Calculated properties

Experimentally, W0.5Mo0.5S2 (alloy, P63/mmc) has a smallest direct gap of 1.85 eV (photoluminescence).
Task: estimate the TASK result for ordered W0.5Mo0.5S2 (No. 38).
Answer: computed Eg^dir 1.922 eV

Task: estimate the WC result for ordered RbCl0.25Br0.75 (No. 221) (uniaxially strained by -2.4% along [110]).
Answer: computed Eg^dir 4.308 eV

Q: What does HISS give for HfSnS3Se (Cm)?
A: The computed Eg^dir is 2.328 eV.

Task: estimate the PBEsol+D3(BJ) result for KNaCu2Se2 (P-3m1) (-3% biaxial strain in the (0001) plane).
Answer: computed Eg^dir 0.418 eV

Q: What does HSE06+D3(BJ) give for Sn2ZrS3Se3 (P3m1) (at 2 GPa)?
A: The computed Eg^dir is 1.506 eV.

Q: What does DFT (r2SCAN) give for LaCuSe2 (No. 51) (with the lattice vectors of LaCuS2)?
A: The computed Eg^dir is 0.507 eV.

When Ba2LaBiO6 (monoclinic double perovskite, C2/m) is measured, the optical gap is 1.77 eV (powder, diffuse reflectance).
Task: estimate the hybrid DFT (HSE06) result for Ba2LaBiO6 (No. 148).
Answer: computed Eg^dir 3.816 eV

Task: estimate the PBE0 result for BeZn2STe2 (No. 186).
Answer: computed Eg^dir 2.137 eV